Simulation summary

rock-salt YSb, under an applied pressure of 3 GPa by PBEsol => density of states within about 0.2 eV of the Fermi energy 0.149 states/eV per atom, m.p. 2276 K, average Fermi velocity 7.767 10⁵ m/s; vs measured: YSb (Fm-3m) at ambient pressure: melting point = 2583 K (congruent melting)
cubic perovskite KTaO3, +3% uniaxial deformation along [110] by LDA => volume 12.5 Å^3/atom; vs measured: unstrained KTaO3 (Pm-3m): volume = 12.69 Å³/atom (298 K, diffraction)
monoclinic GeSi2N4 (Pm), -1.2% isotropic strain within the (100) plane by PBE0@PBE => calculated band gap E_g 5.92 eV
monoclinic Ti2NiCu (P21/m) by LDA => volume 13.0 Å^3/atom